Calculated properties

With DFT-PBEsol, we obtain for orthorhombic Ir5Zn3Cr [Imm2] an atomic volume of 13.5 Å³ per atom.
Calculations on the (100) surface of orthorhombic InLiS2 [Pna21] (t_film = 13.8 Å) with HISS yield an EA of 3.74 eV.
With DFT-PBEsol, we obtain for Cu substituting for Rh in RhCo4Al5 [P4/mmm] (1 in 4) an energy of substitution of 1.76 eV.
Calculations on a Bi dopant on a Ta site in tetragonal Ta2Sr3O7 [I4/mmm] (1/4 substitution) with MS-B86bl (remark: doubtful: it includes the strain energy of another functional's geometry) yield an energy of substitution of 3.98 eV.
With EAM (force field), we obtain for tetragonal AgTi2 [I4/mmm] an atomic volume of 17.9 Å³ per atom.
With DFT-r2SCAN, we obtain for a Ta dopant on a vanadium site (site 2 of 2) in tetragonal V2InYO8 [I-4m2] (1/6 substitution) a cell length a of 7.024 Å, a cell parameter along the c axis of 6.344 Å, a mean dopant-site bond length (CN = 4) of 1.832 Å and a ΔV/V (per-atom volumes) of 2.143 %.
Calculations on orthorhombic Co5NiPt4 [Cmmm] with AM05 yield an electronic density of states near the Fermi level (within about 0.4 eV) of 1.231 states/eV per atom, a spin polarisation of the electronic states near the Fermi level of -60.30 % and a largest single-site spin moment (m_max) of 1.815 μB.
Calculations on an In dopant on a Sr site in antiferrodistortive TiSrO3 (1/8 substitution) with DFT-PBEsol (remark: doubtful: the cell's symmetry or starting geometry may have kept it from a lower structure) yield a calculated largest eigenvalue gap in the neighborhood of the Fermi level of 2.301 eV and a calculated gap between the highest occupied and lowest unoccupied levels of 0.000 eV. Experiment gives TiSrO3 (perovskite, I4/mcm) a band gap of 3.25 eV (single crystal, 8 K, time-gated photoluminescence).
With DFT-PBEsol, we obtain for the (010) surface of orthorhombic NiGe [Pnma] (t_film = 3.4 Å) a surface energy of 1.50 J m-2.
Calculations on a neutral In vacancy (site 3 of 5) in triclinic AlIn5N5As [P1] (pure-element reservoirs, 24-atom supercell) with DFT (LDA) (remark: doubtful: it includes the strain energy of another functional's geometry) yield a formation enthalpy of 4.93 eV.
With HSE12, we obtain for hexagonal Sn2Rh4YCa [P-6m2] an electronic density of states near the Fermi level (within about 0.2 eV) of 0.443 states/eV per atom.
Calculations on monoclinic Zn2Au2Ni [C2/m] with DFT (LDA) yield an electronic density of states near the Fermi level (within about 0.2 eV) of 0.430 states/eV per atom.